Simulation summary

Compound & Space group & Case & experiment & Method & Remark & Result \\
\hline
P2Se & No. 11 & ε_biax = +0.75% in the (001) plane & - & DFT (LDA) & without LO-TO splitting & highest phonon wavenumber at q = 0 (without LO–TO splitting) 449 cm⁻¹ \\
Zr2PdSi2 & No. 71 & - & - & DFT (LDA) & - & formation enthalpy -1.02 eV/atom \\
AgCuAl2S4 & No. 121 & - & - & AM05+U & - & volume 19.4 Å^3/atom \\
Au2ZnGeTe4 & No. 121 & - & - & MACE-MPA-0 (machine-learned potential) & - & lowest optical-branch frequency at the BZ center (negative for an imaginary mode) 24.95 cm⁻¹ \\
cinnabar-type mercury telluride & - & [11-20], [0001] shear strain component = +1.2% & - & hybrid DFT (HSE06) & - & lowest optical-branch frequency at the BZ center (negative for an imaginary mode) 16.26 cm⁻¹ \\
SrCaZnS3 & No. 15 & - & - & DFT (r2SCAN) & - & calculated lowest direct band-gap energy E_dir 2.454 eV \\
AgAl3As2Te2 & No. 115 & - & - & PET-MAD-S 1.6 (machine-learned potential) & - & shear modulus (VRH average) 24.33 GPa; Young's modulus E in the Hill approximation 63.65 GPa; elastic modulus C11 97.14 GPa; elastic modulus C12 24.25 GPa; elastic modulus C13 43.06 GPa; elastic modulus C33 83.04 GPa \\
AlB2N3 & No. 36 & ε_biax = +3% in the (001) plane & - & PET-OMat-S (machine-learned potential) & - & volume 7.7 Å^3/atom \\
Al2Cu3Ge & No. 166 & - & - & DFT (r2SCAN) & - & formation enthalpy 0.04 eV/atom \\
lanthanum nickel carbide (LaNiC2) & No. 38 & - & band gap 0 eV (CeNiC2 type, a metal, no gap) & DFT (PBEsol) & - & calculated band gap 0.00 eV \\
Ag2HgSiS4 & No. 121 & - & - & optPBE-vdW & - & m_e* 0.13 mₑ \\
Nb5W3 & No. 155 & - & - & hybrid DFT (HSE06) & - & bulk modulus B 225 GPa \\
Li2AgBiBr6 & No. 146 & ε_biax = +3% in the (0001) plane & - & hybrid DFT (HSE06) & - & calculated lowest direct band-gap energy E_dir 3.942 eV \\
BaAg2Ga2 & No. 139 & - & - & SevenNet-l3i5 (machine-learned potential) & doubtful: it relaxed to a cell whose proportions differ from the given one's by over 8% & elastic modulus C44 19.59 GPa; Voigt-Reuss-Hill Poisson ratio ν_VRH 0.360; longitudinal sound velocity v_l (polycrystalline) 3.214 km/s; v_t (polycrystal) 1.504 km/s; Debye temperature (elastic) 174.5 K \\
Pb2Cd2S3Te & No. 6 & under uniaxial strain of +4.5% in the [010] direction, other dimensions fixed & - & DFT (LDA) & - & total energy per atom referenced to zero strain 10.00 meV/atom; uniaxial stress (tension positive) 2.469 GPa \\
TeAsBr & No. 156 & - & - & rVV10 & - & harmonic mean of the directional hole effective masses 0.500 mₑ; shear modulus (VRH average) 17.62 GPa; Young's modulus E in the Hill approximation 44.60 GPa; elastic modulus C11 70.57 GPa; elastic modulus C12 19.29 GPa \\
CuPS3 & P42/mnm & - & - & DFT (r2SCAN) & - & static dielectric constant ε_0 8.4 \\
Sr2ZnO3 & No. 71 & - & - & MACE-MPA-0 (machine-learned potential) & - & volume 15.0 Å^3/atom \\
SnGeSi6 & No. 111 & ε_biax = -2.4% in the (001) plane & - & PET-OMAD-S (machine-learned potential) & - & volume 21.3 Å^3/atom \\
Mo3SnS6Se2 & No. 156 & - & - & HSE06+D3(BJ) & - & volume 18.2 Å^3/atom \\
Cu2TiS3 & No. 12 & - & - & DFT (r2SCAN) & - & volume 17.1 Å^3/atom \\
Al5P3Sb2 & No. 160 & at the lattice parameters of Ga5P3Sb2 & - & optB86b-vdW & - & calculated lowest direct band-gap energy E_dir 0.536 eV \\
Li3ClI2 & Imm2 & - & - & PET-OMat-S+D3(BJ) (machine-learned potential) & - & bulk modulus B 20 GPa \\
Mg2Zn3CdSe4Te2 & No. 1 & - & - & sX-LDA & doubtful: it includes the strain energy of another functional's geometry & energy relative to the composition-weighted average of MgZn2Se2Te and MgCd2Se2Te in their Cm forms 0.676 meV/atom \\
TaWAu8 & Cmmm & - & - & DFT (PBEsol) & - & formation enthalpy 0.02 eV/atom \\
HgHI & No. 1 & - & - & rVV10 & - & formation enthalpy -0.28 eV/atom \\
Ti2SiPTe2 & No. 115 & at the lattice parameters of Hf2SiPTe2 & - & HSE06+D3(BJ) & - & calculated band gap 0.00 eV \\
zinc silicon arsenide (ZnSiAs2) & No. 160 & P = 1.5 GPa & ZnSiAs2 (I-42d) at ambient pressure: band gap 1.74 eV (experimental pseudodirect gap quoted from Landolt-Börnstein) & LDA+SOC & - & calculated band gap 0.00 eV \\
CoPtSe4 & No. 10 & +3% uniaxial strain parallel to [010] & - & hybrid DFT (HSE06) & - & calculated band gap 0.00 eV \\
TiTaWRu & P4mm & - & - & DFT (r2SCAN) & - & mean density of states in a window of roughly ±0.2 eV centred on E_F 0.567 states/eV per atom; average electron speed at the Fermi level 4.698 10⁵ m/s; Drude plasma energy ħω_p averaged over directions 5.516 eV; free-carrier plasma energy in the ab plane 5.772 eV; intraband plasma frequency ω_p (E ∥ c) 4.965 eV; directionally averaged resistivity–mean free path product 10.63 10⁻¹⁶ Ω m² \\
RbBe3ZnPAs2 & Pmm2 & - & - & r²SCANh & - & calculated band gap 1.22 eV \\
NaBe4P3 & No. 166 & - & - & DFT (r2SCAN) & - & harmonic mean of the directional hole effective masses 0.437 mₑ \\